FeB-type LaSi: theory against experiment

### Formation energy
| source | value | notes |
|---|---|---|
| experiment | -130 kJ/mol, or -0.65 eV/atom | formation enthalpy, 298 K |
| DFT-PBE | -0.738 eV/atom | calculated |
| MACE-MPA-0 (a learned potential that was trained on PBE), at its own relaxed structure and not DFT's | -0.764 eV/atom | calculated |
| DFT-PBEsol | -0.775 eV/atom | calculated |
| DFT (LDA) | -0.753 eV/atom | calculated |
| vdW-DF2 | -0.574 eV/atom | calculated |
| HSEsol | -0.85 eV/atom | calculated |
| DFT-r2SCAN | -0.803 eV/atom | calculated |
| DFT-HSE06 | -0.829 eV/atom | calculated |
| revPBE | -0.728 eV/atom | calculated |
| PET-OMat-S (machine-learned potential) | -0.746 eV/atom | calculated |
| rVV10 | -0.66 eV/atom | calculated |
| r2SCAN+rVV10 | -0.819 eV/atom | calculated |
| PET-OMAD-S (machine-learned potential) | -0.778 eV/atom | calculated |
| PBE0 | -0.842 eV/atom | calculated |

### Thermal expansion at 300 K
| source | value | notes |
|---|---|---|
| experiment | 8.3 10⁻⁶/K | 293 to 793 K |
| DFT-PBEsol | 8.529 10⁻⁶/K | calculated |
| DFT-r2SCAN | 9.9 10⁻⁶/K | calculated |
| PET-OMAD-S (machine-learned potential) | 12.6 10⁻⁶/K | calculated |

### Debye temperature
| source | value | notes |
|---|---|---|
| experiment | 317 K | ceramic, calorimetric, heat capacity |
| DFT-PBEsol | 312 K | calculated |
| PET-OMAD-S (machine-learned potential) | 271.8 K | calculated |

### Density
| source | value | notes |
|---|---|---|
| experiment | 5.43 g/cm³ | X-ray |
| experiment | 5.386 g/cm³ | orthorhombic, X-ray density |
| DFT-PBEsol | 5.599 g/cm³ | calculated |
| derived from the RPA on the volume (on r2SCAN's orbitals) | 5.46 g/cm³ | calculated |
| DFT (LDA) | 5.718 g/cm³ | calculated |
| DFT-PBE | 5.406 g/cm³ | calculated |
| r2SCAN+rVV10 | 5.41 g/cm³ | calculated |
| DFT-r2SCAN | 5.35 g/cm³ | calculated |

### Resistivity at 300 K
| source | value | notes |
|---|---|---|
| experiment | 340 μΩ cm | 293 K |
| DFT-PBEsol | 59.84 μΩ cm | calculated |
| DFT-r2SCAN | 66.98 μΩ cm | calculated |

### Volume
| source | value | notes |
|---|---|---|
| experiment | 25.16 Å³/atom | diffraction |
| PBE+D3 | 24.71 Å³/atom | calculated |
| SCAN | 25.65 Å³/atom | calculated |
| BEEF-vdW | 25.64 Å³/atom | calculated |
| DFT-PBEsol | 24.76 Å³/atom | calculated |
| DFT-HSE06 | 25.61 Å³/atom | calculated |
| MACE-MPA-0 (a learned potential that was trained on PBE), at its own relaxed structure and not DFT's | 25.18 Å³/atom | calculated |
| PBE0 | 25.57 Å³/atom | calculated |
| MACE-MPA-0 (machine-learned potential) | 25.18 Å³/atom | calculated |
| PET-OMat (a learned potential that was trained on PBE), at its own relaxed structure and not DFT's | 25.65 Å³/atom | calculated |
| DFT (LDA) | 24.25 Å³/atom | calculated |
| BLYP | 27.12 Å³/atom | calculated |
| DFT-r2SCAN | 25.88 Å³/atom | calculated |
| vdW-DF3-opt2 | 25.19 Å³/atom | calculated |
| DFT-PBE | 25.67 Å³/atom | calculated |

### Band gap
| source | value | notes |
|---|---|---|
| experiment | 0 eV | metallic, no gap |
| vdW-DF-cx | 0.00 eV | calculated |
| optB86b-vdW | 0.00 eV | calculated |
| r2SCAN+rVV10 | 0.00 eV | calculated |
| WC | 0.00 eV | calculated |
| DFT-r2SCAN | 0.00 eV | calculated |
| PBE+D3(BJ) | 0.00 eV | calculated |
| DFT-HSE06 | 0.00 eV | calculated |
| DFT-PBE | 0.00 eV | calculated |
| DFT-PBEsol | 0.00 eV | calculated |
| DFT (LDA) | 0.00 eV | calculated |
| PBE+D4 | 0.00 eV | calculated |
| HSEsol | 0.00 eV | calculated |
| PBE+D3 | 0.00 eV | calculated |
| PBEsol+SOC | 0.00 eV | calculated |

### Melting point
| source | value | notes |
|---|---|---|
| experiment | 1893 K | polycrystal, differential thermal analysis |
| DFT-PBEsol | 1649 K | calculated |